GFN1-xTB (tight binding) run on monoclinic Ga2InBN4 in No. 8 finished: atomic volume = 11.8 Å^3/atom
PBE run on monoclinic InScO2Se in No. 10, under 10 GPa pressure finished: atomic volume = 15.7 Å^3/atom
MACE-MPA-0 (machine-learned potential) run on orthorhombic In2GaSb3 (indium gallium antimonide) in No. 44 finished: atomic volume = 33.9 Å^3/atom
PBEsol run on hexagonal HfTa2NbN4 (hafnium tantalum niobium nitride) in No. 187, P-6m2-type order, 20% pairs of dissimilar atoms finished: atomic volume = 10.6 Å^3/atom
r2SCAN run on orthorhombic ScPb2NbO6 (scandium lead niobium oxide) in No. 25, under uniaxial strain of -1.6% in the [010] direction finished: atomic volume = 13.9 Å^3/atom
PET-OMAD-S (machine-learned potential) run on rhombohedral ordered Ta0.5Nb0.5C in No. 166, biaxial ε∥ = +3.6%, (0001) plane finished: atomic volume = 11.4 Å^3/atom
PBE run on orthorhombic titanium orthosilicate in No. 65 finished: atomic volume = 9.4 Å^3/atom
SevenNet-l3i5 (machine-learned potential) run on InAuSe in Cmme (remark: doubtful: it relaxed to a cell whose proportions differ from the given one's by over 8%) finished: atomic volume = 35.3 Å^3/atom
PET-OMat-S+D3(BJ) (machine-learned potential) run on trigonal Mo2W2S7Se in No. 156 finished: atomic volume = 17.8 Å^3/atom
PBEsol run on monoclinic Pb7Bi4Se13 (lead bismuth selenide) in No. 12, under uniaxial strain of -0.5% in the [100] direction finished: atomic volume = 28.5 Å^3/atom; vs experimental value: unstrained Pb7Bi4Se13 (C2/m): volume = 28.80 Å³/atom (300 K, diffraction)
PET-OMAD-S (machine-learned potential) run on TiTaC2 in P2/m, +0.75% uniaxial strain along [001] finished: atomic volume = 10.5 Å^3/atom
LDA run on high quartz (silica) finished: atomic volume = 13.4 Å^3/atom; vs experimental value: volume = 13.23 Å³/atom (diffraction)
rev-vdW-DF2 run on rhombohedral GeSi2C2 in No. 160, under 6 GPa pressure finished: atomic volume = 12.2 Å^3/atom
PBEsol run on cubic lutetium nitride in No. 225, biaxial ε∥ = +1.6%, (001) plane finished: atomic volume = 13.3 Å^3/atom; vs experimental value: unstrained LuN (Fm-3m): volume = 13.53 Å³/atom (diffraction)
PBEsol run on monoclinic LaLi2GaO4 (lanthanum lithium gallium oxide) in No. 12, under 10 GPa pressure finished: atomic volume = 11.2 Å^3/atom
PET-OMat-S (machine-learned potential) run on monoclinic MgCu3O4 (magnesium copper oxide) in No. 6 finished: atomic volume = 11.7 Å^3/atom
LDA run on CoPdSi in P-62m, no spin finished: atomic volume = 11.9 Å^3/atom
LDA run on BaSnS2 in P21/c, +1% biaxial strain in the (010) plane finished: atomic volume = 27.5 Å^3/atom; vs experimental value: unstrained BaSnS2 (P21/c): volume = 28.57 Å³/atom (diffraction)
PBEsol run on tetragonal Mg3S2Se in No. 119 finished: atomic volume = 23.7 Å^3/atom
PBEsol run on tetragonal ordered W0.75Mo0.25O3 in No. 107, biaxial ε∥ = -0.75%, (100) plane finished: atomic volume = 13.7 Å^3/atom
SevenNet-0 (machine-learned potential) run on cubic Ge3As4 in No. 227 finished: atomic volume = 23.0 Å^3/atom
GFN1-xTB (tight binding) run on tetragonal AlB3N4 in No. 115, biaxial ε∥ = -1.5%, (110) plane finished: atomic volume = 7.0 Å^3/atom
vdW-DF-cx run on tetragonal ordered Hf0.5Zr0.5O2 in No. 88 finished: atomic volume = 11.1 Å^3/atom
SevenNet-0 (machine-learned potential) run on half-Heusler SnPtMn in No. 216, biaxial ε∥ = +2%, (111) plane finished: atomic volume = 20.3 Å^3/atom; vs experimental value: unstrained SnPtMn (F-43m): volume = 20.48 Å³/atom (diffraction)
PET-OMat-S (machine-learned potential) run on Au5Al in R32 finished: atomic volume = 17.5 Å^3/atom
GFN1-xTB (tight binding) run on monoclinic Si6Ge3CSn2 in No. 8, biaxial ε∥ = -0.75%, (001) plane finished: atomic volume = 21.4 Å^3/atom
LDA run on tetragonal LiLaBi2O7 (lithium lanthanum bismuth oxide) in No. 119 finished: atomic volume = 14.5 Å^3/atom
PBEsol run on double perovskite TiCa2SiO6 finished: atomic volume = 10.1 Å^3/atom; vs experimental value: volume = 10.17 Å³/atom (diffraction)
r2SCAN run on W2GeSi3 in I41md, +1% uniaxial strain along [001] finished: atomic volume = 13.9 Å^3/atom
PET-OMAD-S+D3(BJ) (machine-learned potential) run on Al4P3As in Amm2 finished: atomic volume = 20.5 Å^3/atom
PBEsol run on Sn2Ge5Si in P3m1 finished: atomic volume = 25.3 Å^3/atom
PBEsol run on TlGaTe2 in I4/mcm finished: atomic volume = 29.5 Å^3/atom; vs experimental value: volume = 30.48 Å³/atom (diffraction)